First-principles data

With RPBE, we obtain for cubic Sc2O3 in Ia-3 a lattice constant a of 9.979 Å. When Sc2O3 (Ia-3) is measured, a = 9.845 Å (cubic). With vdW-DF-cx, we obtain for rock-salt TaC in Fm-3m a lattice constant a of 4.450 Å. Measurements on it find a = 4.459 Å (X-ray diffraction). With r2SCAN+D3, we obtain for NaCl-type caesium hydride a lattice constant a of 6.321 Å. Experiment gives CsH (Fm-3m) a = 6.39 Å (powder, 300 K). With PBEsol, we obtain for SrHI3O9 in P21/c a lattice constant a of 6.975 Å, a lattice constant b of 15.981 Å, a lattice constant c of 7.309 Å and a cell angle β of 93.07 degrees. Calculations on SnAg$_2$BaS$_4$ in #23 with RPBE yield a lattice constant a of 6.915 Å, a lattice constant b of 7.699 Å and a lattice constant c of 8.423 Å. Experimentally, SnAg2BaS4 (I222) has a = 6.885, b = 7.122, c = 8.136 Å (single crystal, single-crystal X-ray diffraction, on the paper's own axes). With B3LYP, we obtain for dicopper antimonide in #129 a lattice constant a of 4.107 Å and a lattice constant c of 6.237 Å. As measured, it has a = 4, c = 6.103 Å (C38 type, tetragonal, X-ray diffraction). Calculations on GaMnFe$_2$ in #225 with revTPSS yield a lattice constant a of 5.611 Å. With r2SCAN0, we obtain for CsOs2O6 in Fd-3m a lattice constant a of 10.099 Å. Experimentally, it has a = 10.149 Å (β-pyrochlore). With B3LYP, we obtain for europium orthophosphate in #14 a lattice constant a of 6.424 Å, a lattice constant b of 6.950 Å, a lattice constant c of 8.099 Å and a cell angle β of 126.04 degrees. Experiment gives EuPO4 (P21/c) b = 6.862 Å (diffraction, on the paper's own axes). With HSEsol, we obtain for PdK$_2$Se$_{10}$ in #55 a lattice constant a of 8.319 Å, a lattice constant b of 16.414 Å and a lattice constant c of 10.978 Å. Calculations on cubic calcium titanium trioxide with PBEsol yield a lattice constant a of 3.841 Å. In the lab, it shows a = 3.81 Å (perovskite (E2_1), indexed as cubic perovskite type). Calculations on MnP-type platinum monogermanide with r2SCAN+D4 yield a lattice constant a of 5.751 Å, a lattice constant b of 3.702 Å and a lattice constant c of 6.108 Å. In the lab, it shows a = 5.732, b = 3.701, c = 6.088 Å (diffraction, on the paper's own axes).